Calculated properties

With DFT-r2SCAN, we obtain for monoclinic Na2Se5 (No. 12) a volume of 25 Å³ per atom.
Calculations on orthorhombic PdNiLa4N4 (No. 65) (+1.2% biaxial strain in the (001) plane) with DFT-r2SCAN yield a volume of 18 Å³ per atom.
Calculations on WMo (Cmm2) (+2% biaxial strain in the (001) plane) with DFT-PBEsol yield a volume of 16 Å³ per atom.
Calculations on orthorhombic RuGd3O7 (No. 63) (-0.75% biaxial strain in the (010) plane) with DFT-PBEsol yield a volume of 13 Å³ per atom. As measured, unstrained RuGd3O7 (Cmcm) has a volume of 13.11 Å³/atom (diffraction).
Calculations on tetragonal Ni12CoFe3 (No. 123) with PET-OMat-S (machine-learned potential) yield a volume of 11 Å³ per atom.
With DFT-r2SCAN, we obtain for monoclinic BiKSTe (No. 8) a volume of 33 Å³ per atom.
Calculations on As4Te3 (R-3m) with DFT-HSE06 yield a volume of 26 Å³ per atom.
Calculations on HfRh4In2Si (P4/mmm) with HSEsol+SOC yield a volume of 15 Å³ per atom.
With DFT-PBEsol, we obtain for cubic RuKO3 (No. 221) a volume of 11 Å³ per atom.
Calculations on monoclinic SnTa2O6 (No. 15) (+1% uniaxial strain along [010]) with DFT-r2SCAN yield a volume of 13 Å³ per atom. Measurements on unstrained SnTa2O6 (Cc) find a volume of 12.85 Å³/atom (diffraction).
Calculations on trigonal Sc2H2ClBr3 (No. 156) with BEEF-vdW yield a volume of 20 Å³ per atom.
Calculations on HgZnSSe (P63mc) with DFT-HSE06 yield a volume of 25 Å³ per atom.
With r2SCAN+rVV10, we obtain for orthorhombic PtTi2Hf (No. 40) a volume of 17 Å³ per atom.
Calculations on trigonal CSi5 (No. 156) with PET-OMat-S (machine-learned potential) yield a volume of 17 Å³ per atom.
With MACE-MPA-0 (machine-learned potential), we obtain for orthorhombic strontium hafnium selenide (No. 63) a volume of 27 Å³ per atom.
With DFT-PBEsol, we obtain for tetragonal AgCu5P (No. 123) a volume of 13 Å³ per atom.